Simulation summary

Crystal & Symmetry & System & expt. & Functional & Result \\
\hline
MgNbIrNi & F-43m & - & - & rMS-RPBEl & volume 14.9 Å³ per atom \\
CaSn2S3 & I4/mmm & +1% uniaxial strain along [100] & - & PBEsol & calculated band gap 0.00 eV \\
MgCdZn3S5 & R3m & - & - & LDA & hole mass (harmonic mean over directions) 0.483 m_e \\
Cd3 Mg1 S1 Te3 & R3m & - & - & PBEsol & calculated band gap 0.48 eV \\
Pb3 S1 Te3 Zn1 & R3m & - & - & mBEEF & hole mass (harmonic mean over directions) 0.485 m_e \\
B1 SrO & - & -2.4% uniaxial strain along [111] & unstrained SrO (Fm-3m): volume = 14.99 Å³/atom (diffraction) & LDA & volume 16.1 Å³ per atom \\
Al3 Sc2 & P4/m & - & - & HSE06 & lowest optical phonon at the zone centre (negative if imaginary) 122.1 cm⁻¹ \\
S1 Sc2 Si1 & R-3m & - & - & r2SCAN & volume 19.2 Å³ per atom \\